Simulation summary

hexagonal WNb4C2N3 (space group P-6m2)
functional: HSEsol
mean atomic volume: 10.5 A^3/atom

rhombohedral Zn2Pt6CaSr3 (space group R3m)
functional: PET-MAD-S 1.6 (machine-learned potential)
mean atomic volume: 19.6 A^3/atom

wurtzite zinc sulphide (space group P6_3mc)
functional: DFT (PBEsol)
mean atomic volume: 19.2 A^3/atom
observed: volume 19.81 Å³/atom (diffraction)

tetragonal Zn3AuBa (space group I4mm)
functional: r2SCAN meta-GGA
mean atomic volume: 22.2 A^3/atom

W2S (space group P4/nmm)
functional: GFN1-xTB (tight binding)
remark: doubtful: it relaxed to a cell whose proportions differ from the given one's by over 8%
mean atomic volume: 17.2 A^3/atom

orthorhombic Al2GaPdIr2Ti3 (space group Amm2)
functional: DFT (PBEsol)
mean atomic volume: 15.0 A^3/atom

orthorhombic Pd4Sr4Sb3As (space group Imm2)
functional: r²SCAN+rVV10
mean atomic volume: 26.1 A^3/atom

LaAg3In2 (space group Cmmm)
functional: HISS+SOC
mean atomic volume: 22.8 A^3/atom

In5B2PSb6 (space group R3m)
functional: PET-OMat-S (machine-learned potential)
mean atomic volume: 29.5 A^3/atom

tetragonal Cr2SrC2 (space group I4/mmm), (001) in-plane biaxial strain of -1%
functional: r²SCAN+rVV10
mean atomic volume: 14.1 A^3/atom

Co4Al3Ge (space group P4/mmm), -1% biaxial strain in the (001) plane
functional: MACE-MPA-0 (machine-learned potential)
mean atomic volume: 11.5 A^3/atom

rhombohedral Pt2NiTe6 (space group R-3)
functional: DFT (PBEsol)
mean atomic volume: 23.5 A^3/atom

trigonal Sc3C2 (space group P-3m1)
functional: DFT (PBEsol)
mean atomic volume: 16.1 A^3/atom

tetragonal Pb4CGe3 (space group P-4m2), (001) in-plane biaxial strain of +3%
functional: HSE06 hybrid DFT
mean atomic volume: 28.8 A^3/atom

W (space group Im-3m)
functional: PET-OMAD-S (machine-learned potential)
mean atomic volume: 15.7 A^3/atom
observed: volume 15.85 Å³/atom (diffraction)

tetragonal Sn4CuCo (space group P4/mmm)
functional: mBEEF
mean atomic volume: 20.2 A^3/atom

orthorhombic Al2B3N5 (space group Imm2)
functional: DFT (PBEsol)
mean atomic volume: 7.6 A^3/atom

Cu2SnS3 (space group Imm2), +1% biaxial strain in the (001) plane
functional: MACE-MPA-0 (machine-learned potential)
mean atomic volume: 20.5 A^3/atom
observed: unstrained Cu2SnS3 (Cc): volume 20.06 Å³/atom (293 K, diffraction)

AgPbBi (space group C2/m)
functional: DFT (PBEsol)
mean atomic volume: 27.7 A^3/atom

Nb2PbC (space group P63/mmc)
functional: vdW-DF2
mean atomic volume: 18.3 A^3/atom

rhombohedral Ba2AsCl (space group R-3m)
functional: rSCAN
mean atomic volume: 36.7 A^3/atom

tetragonal AuPd2Hf (space group I4/mmm)
functional: r2SCAN meta-GGA
mean atomic volume: 16.5 A^3/atom

chalcopyrite copper gallium selenide, under 1 GPa
functional: r2SCAN meta-GGA
mean atomic volume: 21.5 A^3/atom
observed: CuGaSe2 (I-42d) at ambient pressure: volume 21.76 Å³/atom (293 K, diffraction)

orthorhombic MgPb2SSe2 (space group Imm2), uniaxially strained by -0.75% along [100]
functional: TM
mean atomic volume: 25.0 A^3/atom

rhombohedral SnPb4Te5 (space group R-3m), (0001) in-plane biaxial strain of -1%
functional: r2SCAN meta-GGA
mean atomic volume: 34.0 A^3/atom

monoclinic PbCaK2O4 (space group P2/m)
functional: r2SCAN meta-GGA
mean atomic volume: 15.7 A^3/atom

orthorhombic CdAsP (space group I2_12_12_1)
functional: DFT (PBEsol)
mean atomic volume: 23.0 A^3/atom

cubic Rb3TeF (space group Pm-3m), (001) in-plane biaxial strain of +1%
functional: DFT-LDA
mean atomic volume: 31.1 A^3/atom

monoclinic SnCdCu2STe3 (space group Cm), under 1 GPa
functional: DFT (PBEsol)
mean atomic volume: 26.5 A^3/atom

Pb2Sb2O4BrCl (space group Amm2)
functional: BEEF-vdW
mean atomic volume: 20.7 A^3/atom

monoclinic In8P3As4Sb (space group Pm)
functional: optB88-vdW
mean atomic volume: 29.6 A^3/atom

tetragonal Zn2Rh4HfMg (space group P4/mmm)
functional: GAM
mean atomic volume: 15.2 A^3/atom